Calculated properties

Sn2MgLu (P4/nmm) by PBEsol → formation energy per atom -0.46 eV/atom
CuLuO3 (Pbcm), applied [010]–[001] shear of +0.75% by r2SCAN (remark: doubtful) → electron effective mass 2.97 m₀
C4H8N2S2 (C2/c), pressure: 4 GPa by r²SCAN+D3(BJ) → electron effective mass 1.70 m₀
CuFe2Zr3 (Cmmm), +2% biaxial (001) strain at constant perpendicular cell length by BEEF-vdW → density of states within about 0.2 eV of the Fermi energy 0.700 states/eV per atom
TaMo2TiSi4 (Pmm2), ε_biax = -1.2% in the (100) plane by LAK → calculated band-gap energy 0.00 eV
Fe2AlSi (Fm-3m) by PET-OMat-S (machine-learned potential) → formation energy per atom -0.46 eV/atom
Ga5Mn2Hf (I4/mmm), opposite spins on successive (110) layers by r2SCAN → V/N 15.5 A^3/atom
W2Sn3S3Se7 (P3m1) by rev-vdW-DF2 → formation energy per atom -0.30 eV/atom
TaCo (Pm-3m) by r2SCAN (remark: not the ground state) → net magnetic moment μ 0.92 μB/atom
Cd3Rh2 (P-3m1) by PBEsol → density of states within about 0.2 eV of the Fermi energy 0.393 states/eV per atom, G_VRH 38.86 GPa, Hill Young's modulus EH 105.1 GPa, elastic modulus C11 171.4 GPa, elastic modulus C12 109.1 GPa, elastic modulus C13 65.85 GPa
Pt3CoFe2 (Cmmm), pressure: 20 GPa by PBEsol+DMFT → largest persistent d-electron local moment in the paramagnet 2.504 μ_B, max. instantaneous d moment 2.763 μ_B
Al5InAs5Sb (Cm) by r2SCAN (remark: doubtful) → electron effective mass 0.32 m₀
WPd3 (Pm-3n) by PET-OMat-S (machine-learned potential) → lowest zone-center optical phonon frequency (negative if imaginary) 53.26 cm-1
cubic CaSiO3 perovskite (Pm-3m), -2.25% biaxial strain in the (001) plane by PBEsol → E_strained − E_unstrained 12.63 meV atom⁻¹, average in-plane stress (tensile positive) -10.35 GPa
Fe3N (P6322), spins parallel by vdW-DF2 → V/N 10.8 A^3/atom [measured: Fe3N (P6322): volume 10.58 Å³/atom (diffraction)]
Ga4CdP4Se (R3m) by AK13 → calculated band-gap energy 2.16 eV
SrAu3Sn (P4/nmm) by HSE06 → calculated band-gap energy 0.00 eV
HgMg4S5 (I-4) by LDA (remark: doubtful: it includes the strain energy of another functional's geometry) → formation energy per atom -1.26 eV/atom
Ta3Zr (Fm-3m), with the lattice vectors of TiTa3 by HSE06 → elastic modulus C44 73.08 GPa, Poisson's ratio from the Hill-averaged bulk and shear moduli 0.367, longitudinal sound speed in the polycrystalline material 4.459 km s⁻¹, transverse wave speed cT in a polycrystalline solid 2.041 km s⁻¹, Debye temperature ΘD from the average sound velocity 262.2 K
Pd3FeMn4 (Pmmm), with the lattice vectors of Mn4FeNi3 by BEEF-vdW → density of states within about 0.2 eV of the Fermi energy 0.887 states/eV per atom, spin polarization near the Fermi level 10.09 %, largest single-site spin moment (m_max) 3.584 μ_B
ZrCaO3 (P4/mbm) by MACE-MPA-0 (machine-learned potential) → elastic modulus C44 80.90 GPa, Poisson's ratio from the Hill-averaged bulk and shear moduli 0.269, longitudinal sound speed in the polycrystalline material 7.785 km s⁻¹, transverse wave speed cT in a polycrystalline solid 4.376 km s⁻¹, Debye temperature ΘD from the average sound velocity 606.1 K
CrMn2Co (Fm-3m) by r2SCAN (remark: doubtful: the run may have ended in a false, metastable or unconverged electronic or spin state) → density of states within about 0.2 eV of the Fermi energy 1.091 states/eV per atom, Fermi-surface average of vF 1.903 10⁵ m/s, spin polarization near the Fermi level 67.06 %, G_VRH 30.24 GPa, Hill Young's modulus EH 85.16 GPa, elastic modulus C11 163.9 GPa
In2Cu2S3Te (C2) by r2SCAN → V/N 23.2 A^3/atom
Cs2SiF6 (Fm-3m) by TM (remark: doubtful: it includes the strain energy of another functional's geometry) → formation energy per atom -3.26 eV/atom [measured: formation enthalpy -2801 kJ/mol (298 K)]
C18H14O2Se2 (P-1), ε_biax = -1.5% in the (001) plane by r²SCAN+D3(BJ) → calculated lowest direct band-gap energy E_dir 1.092 eV
Sn3Cd4S7 (Imm2) by r2SCAN → calculated density 5.513 g cm⁻³, average nearest-neighbor distance 2.736 Å, cell parameter a 3.941 Å, b lattice parameter 5.677 Å, c lattice constant 27.73 Å, average nearest-neighbor distance at the 6-coordinate Cd site 2.767 Å
WLiCsO4 (I-4) by WC → formation energy per atom -2.30 eV/atom
SnMg2S4 (Cmc21) by GW (G0W0@HSE06) → calculated lowest direct band-gap energy E_dir 2.571 eV [measured: SnMg2S4 (orthorhombic, Pnma): band gap 2.05 eV (approximate)]
In2O3 (C2/m), with the lattice vectors of Sc2O3 by HSE06 → calculated band-gap energy 2.72 eV [measured: unstrained In2O3 (bixbyite, Ia-3): band gap 2.93 eV]
In2O (R-3m) by LDA → V/N 18.7 A^3/atom
Ge5Si4C (Imm2), +3% biaxial (001) strain at constant perpendicular cell length by PBEsol → density of states within about 0.2 eV of the Fermi energy 0.092 states/eV per atom, E_strained − E_unstrained 20.87 meV atom⁻¹, average in-plane stress (tensile positive) 5.539 GPa
In2Au2S3Te (C2) by AM05 → formation energy per atom -0.23 eV/atom